Computed values

Crystal	Symmetry	System	Functional	Atomic volume [Å^3/atom]	observed
MgZnSi$_2$O$_6$	Cm	+1% [010] uniaxial strain	rigid-ion Morse (force field)	10	-
NaBiS$_2$ (sodium bismuth sulfide)	Fdd2	-	MACE-MPA-0 (machine-learned potential)	25	-
ordered W$_{0.75}$Mo$_{0.25}$O$_3$	P4	-2% [001] uniaxial strain	GGA-PBE	14	-
YInB$_2$N$_4$	Cm	P = 10 GPa	GGA-PBEsol	10	-
Zn$_3$BiPAs$_2$	P$\bar{6}$m2	-	r2SCAN meta-GGA	27	-
Y2ZnSe4	Fd-3m	-	PET-OMAD-S (machine-learned potential)	26	-
YScO$_3$ (yttrium scandate)	P6$_3$/mmc	-	DFT-LDA	13	-
HgS (mercury sulfide)	P6$_3$mc	P63mc (form 1) before relaxation	r2SCAN meta-GGA	26	HgS (F-43m): volume 25.05 Å³/atom (diffraction)
La$_2$RuAlO$_6$	I4/m	+2.4% [001] uniaxial strain	MACE-MPA-0 (machine-learned potential)	12	-
Cs2InSbBr6	Fm-3m	-1% biaxial strain in the (111) plane	r2SCAN meta-GGA	39	-
L11 PtCo	R-3m	-	PET-OMat-S (machine-learned potential)	14	PtCo (P4/mmm): volume 13.34 Å³/atom (diffraction)
RuRh	C2	(010) biaxial strain, ε = -0.5%	GGA-PBEsol	13	-
B$_4$AsSb$_3$	P$\bar{4}$m2	-	PET-MAD-S 1.6 (machine-learned potential)	17	-
Ba$_3$La$_2$Bi$_3$	P$\bar{4}$m2	-	GGA-PBE	42	-
orthorhombic cesium tin bromide	Pnma	-	LAK	38	-
alpha-KHF2	I4/mcm	-0.75% uniaxial strain along [110]	GGA-PBEsol	13	unstrained KHF2 (I4/mcm): volume 13.68 Å³/atom (diffraction)